First-principles data

crystal  symmetry  system  theory  remark  result  measured
cubic ScCdPd4  F-43m, no. 216  -  DFT-PBEsol  -  Poisson's ratio (Voigt–Reuss–Hill average) 0.325; longitudinal sound velocity vl (polycrystalline) 4.904 km/s; polycrystalline transverse sound velocity 2.495 km/s; Debye temperature derived from elastic moduli 326.1 K  -
tetragonal W5Ru3  P-4m2, no. 115  -  DFT-PBEsol  -  V/N 15.0 Å^3/atom  -
Ag4Au2TaNbS8  P-4m2  -  DFT-r2SCAN  -  static dielectric constant ε0 5.6  -
tetragonal BeZn2CdTe4  P-42m, no. 111  -  DFT-PBEsol  -  second-order elastic constant C13 39.42 GPa; second-order elastic constant C33 69.14 GPa; second-order elastic constant C44 30.09 GPa; Poisson's ratio (Voigt–Reuss–Hill average) 0.300; longitudinal sound velocity vl (polycrystalline) 3.763 km/s; polycrystalline transverse sound velocity 2.012 km/s  -
M'-yttrium tantalate  -  -  HSE06+BSE  -  binding energy of the lowest zero-momentum exciton 1.141 eV; lowest dipole-allowed exciton energy 5.449 eV; RI at 589 nm (incl. excitons) 2.187  -
trigonal ordered Sn0.5Ge0.5  P-3m1, no. 164  under 2 GPa pressure  vdW-DF3-opt1  without LO-TO splitting  highest-frequency Γ mode without LO–TO splitting 242 1/cm  -
inverse perovskite Ti3InN  -  -  DFT (LDA)  without LO-TO splitting  highest-frequency Γ mode without LO–TO splitting 625 1/cm  -
tetragonal ZnZr  P4/nmm, no. 129  -  DFT-PBEsol  -  enthalpy of formation -0.18 eV/atom  -
rhombohedral strontium carbonate  R3m, no. 160  -  DFT-r2SCAN  -  electron effective mass m* 0.86 m0  -
Sr2BiNbO6  R-3  -  DFT (LDA)  -  hole conductivity effective mass (directional harmonic mean) 0.420 m0  -
tetragonal Rh3AuAl4  P4/mmm, no. 123  -  r2SCAN+SOC  -  density of electronic states g(E) within roughly 0.2 eV on either side of the Fermi level 0.244 states/eV per atom  -
trigonal TiPtS2Se2  P-3m1, no. 164  -  rVV10  -  density of electronic states g(E) within roughly 0.2 eV on either side of the Fermi level 0.209 states/eV per atom; polycrystalline shear modulus in the Voigt-Reuss-Hill approximation 28.32 GPa; Young's modulus (Voigt–Reuss–Hill average) 70.17 GPa; second-order elastic constant C11 141.9 GPa; second-order elastic constant C12 40.44 GPa; second-order elastic constant C13 22.59 GPa  -
hexagonal WSi2  P6222  -1% uniaxial strain along [1-100]  DFT-r2SCAN  without LO-TO splitting  highest-frequency Γ mode without LO–TO splitting 425 1/cm  WSi2 (I4/mmm): highest zone-centre phonon 450 cm⁻¹ (film, Raman scattering)
monoclinic Al2S2Te  C2/m, no. 12  -  HLE17  -  theoretical E_gap 1.36 eV  -
cubic Y2PtAg  Fm-3m, no. 225  -  WC  -  enthalpy of formation -0.79 eV/atom  -
Cu2GaAl2  P-3m1  -  TM  -  density of electronic states g(E) within roughly 0.2 eV on either side of the Fermi level 0.286 states/eV per atom  -
orthorhombic TaSi  Pnma, no. 62  -1% [001] uniaxial strain  DFT-PBEsol  -  V/N 15.0 Å^3/atom  -
Pb5SnTe6  C2/m  -  DFT-PBEsol  -  lowest zone-centre optic mode frequency (negative when imaginary) 34.75 1/cm; directionally averaged lattice thermal conductivity κL at 300 K 1.778 W/(m·K); mean κ_lat of the monoisotopic crystal at T = 300 K 1.782 W/(m·K)  -
ilmenite-type ZnSnO3  R-3  -  PET-MAD-S 1.6 (machine-learned potential)  -  V/N 11.4 Å^3/atom  -
orthorhombic CaMgS2  Cmcm, no. 63  -  DFT (LDA)  doubtful: it includes the strain energy of another functional's geometry  enthalpy of formation -1.87 eV/atom  -
tetragonal Ti4NiAg  P4/mmm, no. 123  -  DFT-HSE06  -  density of electronic states g(E) within roughly 0.2 eV on either side of the Fermi level 0.520 states/eV per atom  -
tetragonal Sc4AuCu3  P4/mmm, no. 123  -  HSEsol  -  theoretical E_gap 0.00 eV  -
tetragonal TiVZn4  P4/mmm, no. 123  -  WC  -  density of electronic states g(E) within roughly 0.2 eV on either side of the Fermi level 0.617 states/eV per atom  -
trigonal SrMg2H6  P-31m, no. 162  -1.5% (11-20) biaxial strain  optPBE-vdW  -  strain energy 1.469 meV atom⁻¹; average of the two in-plane principal stresses (tension taken as positive) -1.063 GPa  -